Computed values

rhombohedral LAO; SCAN (remark: doubtful: it includes the strain energy of another functional's geometry); energy of formation: -3.74 eV per atom [experiment: formation enthalpy -1801.6 kJ/mol (perovskite, 298 K)]
trigonal Al3 In3 P2 Sb4 (No. 156); PET-OMat-S (machine-learned potential); energy of formation: -0.15 eV per atom
alpha-aluminum oxide, Ga-on-Al substitution, substituted fraction x = 1/16; r2SCAN; lattice constant a: 4.772 Å; lattice constant c: 13.02 Å; mean distance from the doped site to its 6 nearest neighbours: 1.977 Å; change in volume per atom: 0.914 %
tetragonal Pb2ZrTiO6 (PZT 50/50) (No. 99), neutral O vacancy (next to 1 Ti), 30-atom supercell; PBEsol; computed widest gap near the Fermi level: 1.738 eV; computed gap between filled and empty levels: 0.000 eV
cubic Ge1 Si2 Sn1 Ta12 (No. 202); r2SCAN; density: 14.55 g/cm³; mean distance to the nearest neighbour: 2.645 Å; lattice constant a: 10.34 Å; mean distance from Ge to its 12 nearest neighbours: 2.835 Å; mean distance from Sn to its 12 nearest neighbours: 2.954 Å
cubic Li1 Sr3 (No. 225); PBEsol; density of states within about 0.4 eV of the Fermi level: 1.120 states/eV per atom; resistivity times mean free path, ρλ (mean over directions): 23.20 10⁻¹⁶ Ω m²; energy of mixing from Sr and Li in the Im-3m structure: 93.55 meV/atom
triclinic Ge1 Si1 (No. 1), In-on-Si substitution (site 6 of 6), substituted fraction x = 1/24; mBJ; computed widest gap near the Fermi level: 0.837 eV; computed gap between filled and empty levels: 0.000 eV [experiment: Si0.5Ge0.5 (alloy, amorphous): optical gap 1.45 eV (film, hydrogenated a-Si,Ge:H, about 50 at.% Ge, glow discharge, Tauc plot)]
monoclinic nickel diphosphide, (001) surface, slab thickness = 7.3 Å; HSE06; work function: 5.05 eV
arsenopyrite iron sulfarsenide, (100) surface, slab thickness = 10.4 Å; PBEsol (remark: doubtful: it includes the strain energy of another functional's geometry); surface energy: 1.55 J/m²
monoclinic Ni1 Pt1 (No. 12); PBEsol; density of states within about 0.4 eV of the Fermi level: 1.510 states/eV per atom; spin polarisation near the Fermi level: -39.65 %; largest spin moment on one atom: 0.715 μB [experiment: Ni0.5Pt0.5 (alloy, Fm-3m): ordered moment 0.28 μB (for Ni, magnetic diffuse neutron scattering)]
trigonal MgAl2H8 (magnesium aluminum hydride) (No. 164); PBEsol+D3(BJ); computed smallest direct gap: 4.792 eV
MAX-phase Ti2GaC, neutral C vacancy, 32-atom supercell, elemental reference states; vdW-DF-cx (remark: doubtful: it includes the strain energy of another functional's geometry); defect formation energy: 3.30 eV
trigonal Li1 S2 Sc1 (No. 156), N-on-S substitution (site 6 of 6), substituted fraction x = 1/18; AM05 (remark: doubtful: the moment doesn't fit the electron count, so bands are partly filled on this k-mesh); net spin moment of the cell: 0.748 μB; largest spin moment on one atom: 0.200 μB
rhombohedral Al2 C1 S1 (No. 160), P-on-C substitution, substituted fraction x = 1/16; HSE06; computed widest gap near the Fermi level: 1.296 eV; computed gap between filled and empty levels: 0.000 eV; largest spin moment on one atom: 0.009 μB
monoclinic Al2 As2 In3 P3 (No. 8); PBE; energy of formation: -0.35 eV per atom
CuPt-ordered GaAlAs2, neutral Al-on-Ga antisite, 28-atom supercell, elemental reference states; PBE (remark: doubtful: it includes the strain energy of another functional's geometry); defect formation energy: -0.28 eV
monoclinic Cd2 Mg1 O4 Zn1 (No. 6), neutral Cd vacancy (site 2 of 2), 32-atom supercell, elemental reference states; PBEsol; defect formation energy: 4.55 eV
VGe2Sb (R3m), (11-20) surface, 5.4 Å film; PET-OMat-S (machine-learned potential); surface energy: 0.58 J/m²
In4 S1 Se3, sheet; HSE06@PBE; computed widest gap near the Fermi level: 2.530 eV; computed gap between filled and empty levels: 2.530 eV
trigonal Bi2 Ca1 Mg2 (No. 164); LDA; computed band gap: 0.38 eV
hexagonal Sc2 Si3 Y2 (No. 187), (11-20) surface, slab thickness = 7.1 Å; PBEsol; surface energy: 1.16 J/m²
orthorhombic cadmium diphosphide, (010) surface, slab thickness = 8.2 Å; PBE+D3(BJ); ionization potential: 4.93 eV
hexagonal lanthanum(III) chloride, (0001) surface, slab thickness = 8.7 Å; HSE06@PBE; computed smallest direct gap: 6.557 eV [experiment: bulk LaCl3 (P63/m): band gap 7.0 eV]
monoclinic NbOI2 (niobium oxide diiodide) (No. 5), Ta-on-Nb substitution, doped with 12.5% tantalum; r2SCAN+D3(BJ); computed widest gap near the Fermi level: 1.030 eV; computed gap between filled and empty levels: 1.030 eV [experiment: NbOI2 (C2): optical gap 1.74 eV (nanostructure, 100 nm, optical absorption)]
trigonal As1 In3 P2 (No. 156), (11-20) surface, slab thickness = 8.4 Å; PBEsol; electron affinity: 4.00 eV
orthorhombic Cd2 Mg1 S1 Te2 (No. 44); r2SCAN (remark: doubtful); hole mass (harmonic mean over directions): 0.589 m_e
monoclinic Al4 As5 Ga1 (No. 8), (010) surface, slab thickness = 6.0 Å; HSE06@PBE; ionization potential: 5.74 eV
rhombohedral Al2 Ga1 O6 Ti1 (No. 146); WC (remark: doubtful: it includes the strain energy of another functional's geometry); energy of mixing from TiAl3O6 and TiGa3O6 in the R3 structure: 10.47 meV/atom
TaNb2CN2 (Imm2), Hf substituting for Nb (site 2 of 2), under +1.5% of biaxial strain in the (001) plane (on the ordered crystal's own axes), 10% Hf; PBEsol; lattice constant a: 3.148 Å; lattice constant b: 4.445 Å; lattice constant c: 9.356 Å; mean distance from the doped site to its 6 nearest neighbours: 2.228 Å; change in volume per atom: 0.185 %
trigonal Hg1 Mg1 Te3 Zn1 (No. 156); PBE; elastic Debye temperature: 164.0 K
orthorhombic Al6 Cu5 Ir1 (No. 47), Fe-on-Cu substitution (next to 8 Al, 5 Cu and 1 Ir), substituted fraction x = 1/10; PBEsol; substitution energy: -0.64 eV
trigonal Si3 Sn1 (No. 156), (11-20) surface, 4.0 Å layer with hydrogen surface passivation; HSEsol; computed band gap: 3.41 eV